Simulation summary

When Mg1 O6 Ru1 Sr2 in R3̄ is calculated with HSE06, the calculated bandgap energy is 0.52 eV.
We ran r2SCAN on Sc2Ga2Te in R-3m and found that its modulus of the gallium nuclear quadrupole coupling e²Qq/h is 2.83 MHz, its highest NQR transition frequency for Ga is 1.42 MHz, its principal EFG component Vzz at the Te site is 2.28 ×10²¹ V/m² and its EFG asymmetry (Te) is 0.00.
We ran r2SCAN+rVV10 on chalcopyrite silver indium telluride and found that its Pugh ratio (K/G) is 3.27, its longitudinal sound velocity vL is 3.25 km/s, its shear wave velocity is 1.52 km/s, its mean sound velocity vm is 1.71 km/s, its Debye temperature TD is 158 K and its minimum lattice thermal conductivity κ_min is 0.34 W m⁻¹ K⁻¹. In the lab, it shows a longitudinal speed of sound of 3.12 km/s (at room temperature, by ultrasonic pulse-echo, on a polycrystal), a transverse speed of sound of 1.516 km/s (diamond-like, ceramic, ultrasonic resonance interference), a mean speed of sound of 1.704 km/s (polycrystal) and a Debye temperature of 156 K (chalcopyrite, calorimetric, 0 K value, low-temperature specific heat).
When Cl4 O2 Tl2 U1 in C2/m is calculated with r2SCAN+rVV10 shifted to the HSE06 gap, the energy at which direct absorption first reaches 1 per micrometre is 3.74 eV, the calculated E_onset − Eg is 0.26 eV, the energy at which direct absorption first reaches 10 per micrometre is 3.99 eV, the 589 nm absorption coefficient due to k-conserving transitions is 0.00 per μm and the ideal solar cell efficiency for a 0.5 μm thick absorber with direct absorption only is 0.6 %.
When RbTl(CO3)2 in C2/c is calculated with r2SCAN, the conduction-band effective mass along b is 0.46 m0, the me* (4° from [100]) is 0.51 m0 and the electron effective mass me* at 4° from the (001) normal is 3.2 m0.
When Ca3 Ga3 Ge1 Pd2 in P6̄2m is calculated with r2SCAN, the maximum ρλ over the transport axes is 22.8 ×10⁻¹⁶ Ω m².
We ran r2SCAN shifted to the HSE06 gap on O9 Pu1 S2 in P1̄ and found that its energy at which direct absorption first reaches 1 per micrometre is 3.40 eV, its calculated E_onset − Eg is 0.02 eV, its energy at which direct absorption first reaches 10 per micrometre is 3.69 eV, its 589 nm absorption coefficient due to k-conserving transitions is 0.00 per μm and its ideal solar cell efficiency for a 0.5 μm thick absorber with direct absorption only is 1.7 %.
We ran r2SCAN on YMgPt2Si2 in P-3m1 and found that its E_f is -1.02 eV per atom.